Simulation summary

According to PBE, GaIn2PAs2 in I-4m2, #119 has a computed band gap of 0.00 eV.
According to HSE06, FeSi-type OsSi in P213 has a computed band gap of 1.16 eV. As measured, OsSi (P213) has a band gap of 0.34 eV (cubic FeSi type, 300 K).
At the GW (G0W0 from PBE) level, GaAlO3 in R3m (+0.5% biaxial strain in the (0001) plane) shows a computed band gap of 3.85 eV. In experiments on GaAlO3 (alloy, R-3c), the band gap is 6.45 eV (film, XPS energy-loss onset).
At the PBE0@PBE level, rock-salt CaO in Fm-3m, #225 (-1.6% strain applied along the [111] axis) shows a computed band gap of 6.31 eV. In experiments on unstrained CaO (rocksalt, Fm-3m), the band gap is 6.9 eV.
According to PBEsol, AlB2-type YB2 in P6/mmm (+2% uniaxial strain along [11-20], other dimensions held) has a computed band gap of 0.00 eV. In the lab, unstrained YB2 (P6/mmm) shows a band gap of 0 eV (metallic, no gap).
At the GW (G0W0 from PBE) level, CaF2 in Fm-3m (-0.5% biaxial strain in the (001) plane) shows a computed band gap of 10.62 eV. Experimentally, unstrained CaF2 (Fm-3m) has a band gap of 12.0 eV (approximate value).
At the PBEsol level, rock-salt NaBr shows a computed band gap of 4.08 eV. Experiment gives it a band gap of 7.5 eV (NaCl structure, approximate value).
At the PBEsol+SOC level, MoTi in Pm-3m, #221 shows a computed band gap of 0.00 eV.
At the LDA level, 2H-CuScO2 in P63/mmc shows a computed band gap of 2.35 eV. As measured, CuScO2 (phase not stated) has an optical gap of 3.3 eV.
According to r2SCAN+D3(BJ), 2H-SnS2 in P-3m1, #164 has a computed band gap of 1.77 eV. In experiments on SnS2 (P-3m1), the band gap is 2.1 eV (berndtite).
According to PBE, tetragonal GeS2 in I-42d, #122 has a computed band gap of 2.51 eV. In the lab, GeS2 (phase not stated) shows a band gap of 3.4 eV.
At the GW (G0W0 from PBE) level, c-BN ((110)-plane biaxial strain: +3%) shows a computed band gap of 5.73 eV. When unstrained BN (zincblende, F-43m) is measured, the band gap is 6.4 eV (300 K, indirect).